With r2SCAN+D3(BJ), we obtain for Pt3SSe2Te3 (P3m1) (+2% uniaxial strain along [1-100]) (remark: without LO-TO splitting) a highest zone-center phonon frequency of 278 cm-1. Calculations on RuAl2 (Fddd) (-3% biaxial strain in the (001) plane, other dimensions held) with PBEsol yield a lowest optical phonon at the zone centre (negative if imaginary) of 149.0 cm⁻¹. With r2SCAN, we obtain for In4NP2As (Pmm2) a density of states within about 0.4 eV of the Fermi level of 0.032 states/eV per atom. Calculations on the molybdenum tin germanide Mo2Sn3Ge (Fmm2) with BEEF-vdW yield a theoretical band gap of 0.00 eV. Calculations on the scandium niobium vanadium silicide Sc4NbV3Si4 (I-42m) with PBEsol yield a net magnetic moment of 0.10 μB/atom. Calculations on zinc-blende AlAs (F-43m) with PET-OMAD-S (machine-learned potential) yield a bulk modulus of 67 GPa. In the lab, it shows a bulk modulus of 74 GPa (X-ray diffraction in a diamond anvil cell). With SevenNet-0+D3(BJ) (machine-learned potential), we obtain for InPO4 (I-4) a formation energy of -2.00 eV/atom. With PBEsol, we obtain for Cs2ThBrCl4I (I4mm) (remark: doubtful: the cell and its end members may not have kept one structure) an energy of mixing from Cs2ThBr5I and Cs2ThCl5I in the I4mm structure of -0.787 meV/atom.